First-principles data

WC run on Br3 Cl1 Ge1 Tl2 [Immm, orthorhombic] finished: hole effective mass (harmonic mean over directions) = 0.129 mₑ
r2SCAN run on Cu2 Ni5 Ti1 [I4/mmm, tetragonal], +0.8% biaxial strain in the (001) plane finished: elastic strain energy = 0.512 meV atom⁻¹, ⟨σ∥⟩ (tension positive) = 1.163 GPa
LDA run on Cd1 Mg2 O4 Pb1 [Pmm2, orthorhombic] finished: hole effective mass (harmonic mean over directions) = 1.987 mₑ
HSE06 run on MgScAl6 [P4/mmm], -0.5% biaxial strain in the (001) plane finished: computed Eg = 0.0 eV
r2SCAN run on ordered ZnGa₀.₅Al₁.₅O₄ [Cm, monoclinic] finished: mass density = 4.886 g/cm³, average nearest-neighbor distance = 1.897 Å, unit cell dimension a = 17.08 Å, unit cell dimension b = 3.072 Å, c = 5.332 Å, ∠(a, c) of the conventional cell = 95.92 °
PET-OMAD-S (machine-learned potential) run on Bi2 Hg1 Sn1 [I-42d, tetragonal] (remark: without LO-TO splitting) finished: top zone-centre optical mode = 141 1/cm
PBEsol run on Au9 In1 Sn2 [P-6m2, hexagonal], +3% biaxial strain in the (0001) plane, other dimensions held (remark: doubtful) finished: elastic strain energy = 18.90 meV atom⁻¹
PET-OMAD-S (machine-learned potential) run on Al1 B1 P1 Sb1 [Pm, monoclinic], -1% biaxial strain in the (001) plane finished: elastic strain energy = 1.988 meV atom⁻¹, ⟨σ∥⟩ (tension positive) = -1.636 GPa
HSE06 run on InNiF6 [R-3], spins alternating (10-10) planes finished: computed Eg = 2.8 eV
SCAN run on delafossite silver aluminium oxide [R-3m, rhombohedral], +1.5% uniaxial strain along [11-20] finished: median energy of optical transitions = 5.295 eV, elastic strain energy = 2.076 meV atom⁻¹, uniaxial tensile stress (negative in compression) = 4.225 GPa
PBEsol run on Ag1 Pt7 [Fm-3m, cubic] finished: formation energy from the elements = 0.0 eV per atom
HSE06 run on Ti3TaTl2C2 [P3m1] finished: elastic stiffness coefficient c33 = 270.7 GPa, elastic stiffness coefficient c44 = 94.09 GPa, VRH Poisson's ratio = 0.223, longitudinal sound velocity vl (polycrystalline) = 5.354 km s⁻¹, polycrystalline shear wave velocity = 3.197 km s⁻¹, Debye temperature derived from elastic moduli = 425.7 K
WC run on Ir4 Mn1 [C2/m, monoclinic], at 8 GPa finished: total magnetic moment per atom = 0.0 Bohr magnetons per atom
LDA run on Co3 Mn1 Ni2 Pt2 [P-4m2, tetragonal] finished: volume = 11 Å³/atom
HSE06 run on Ag1 As2 La2 O1 [C2/m, monoclinic], -0.8% uniaxial strain along [001] finished: unit cell dimension a = 15.34 Å, unit cell dimension b = 4.400 Å, c = 10.95 Å, mass density = 6.838 g/cm³, average nearest-neighbor distance = 2.477 Å, shortest La nearest-neighbour distance = 2.368 Å
vdW-DF run on Ba3 Ni1 O4 [R-3c, rhombohedral], +0.5% biaxial strain in the (0001) plane finished: maximum local spin moment = 1.258 μB
MACE-MPA-0 (machine-learned potential) run on C1 Fe2 Ru1 Zn1 [P4/mmm, tetragonal], at 10 GPa finished: volume = 11 Å³/atom
PET-OMat-S (machine-learned potential) run on RePd5Sn [P4/mmm] (remark: without LO-TO splitting) finished: top zone-centre optical mode = 222 1/cm
r2SCAN run on Al13 C2 [R-3m, rhombohedral] finished: elastic stiffness coefficient c33 = 133.5 GPa, elastic stiffness coefficient c44 = 23.55 GPa, VRH Poisson's ratio = 0.340, longitudinal sound velocity vl (polycrystalline) = 7.298 km s⁻¹, polycrystalline shear wave velocity = 3.596 km s⁻¹, Debye temperature derived from elastic moduli = 438.0 K
PBEsol run on calcium boride [Pm-3m, cubic] finished: volume = 10 Å³/atom [experimental value: volume = 10.17 Å³/atom (diffraction)]
EAM (force field) run on D019 WCo3 [P63/mmc] finished: volume = 12 Å³/atom [experimental value: volume = 11.69 Å³/atom (diffraction)]
PBEsol run on ordered Ta₀.₅Nb₀.₅W₀.₅Mo₀.₅ [P4/nmm, tetragonal] finished: volume = 16 Å³/atom
PET-OMat-S (machine-learned potential) run on Ru4 Ti5 W1 [P4/mmm, tetragonal] finished: elastic stiffness coefficient c44 = 82.45 GPa, VRH Poisson's ratio = 0.300, longitudinal sound velocity vl (polycrystalline) = 5.975 km s⁻¹, polycrystalline shear wave velocity = 3.194 km s⁻¹, Debye temperature derived from elastic moduli = 431.6 K
vdW-DF-cx run on La2 Na1 Te4 Tl1 [P2/m, monoclinic] finished: computed minimum direct band gap = 1.409 eV
EAM (force field) run on Mo11 W1 [Immm, orthorhombic] finished: volume = 16 Å³/atom
MACE-MPA-0 (machine-learned potential) run on C5 Si4 Zr1 [R3m, rhombohedral] finished: elastic stiffness coefficient c11 = 318.9 GPa, elastic stiffness coefficient c12 = 123.5 GPa, elastic stiffness coefficient c13 = 103.9 GPa, elastic stiffness coefficient c33 = 417.1 GPa, elastic stiffness coefficient c44 = -59.05 GPa
PET-MAD-S 1.6 (machine-learned potential) run on ordered CaAl₀.₅Ga₀.₅N [I-4m2, tetragonal] finished: G_VRH = 51.76 GPa, VRH Young's modulus = 128.1 GPa, highest zone-center phonon frequency of the computed cell = 807.4 1/cm, energy relative to the P4mm ordering = 8.436 meV atom⁻¹, VRH Poisson's ratio = 0.237, longitudinal sound velocity vl (polycrystalline) = 6.498 km s⁻¹
optB88-vdW run on Co3Pt3Cu [Cm] finished: total magnetic moment per atom = 0.9 Bohr magnetons per atom
PET-OMat-S (machine-learned potential) run on Ga2 Mn7 O6 [C2/m, monoclinic] finished: volume = 15 Å³/atom
r2SCAN run on O6 Pb2 Sn1 Ti1 [P4/mmm, tetragonal] finished: unit cell dimension a = 4.021 Å, c = 7.995 Å, mass density = 8.696 g/cm³, average nearest-neighbor distance = 2.140 Å
PBEsol+D3 run on SrCaAl2O5 [Cm] finished: me* = 0.43 mₑ
rVV10 run on CrPd2Ag [P4/mmm] finished: bulk modulus K = 132 GPa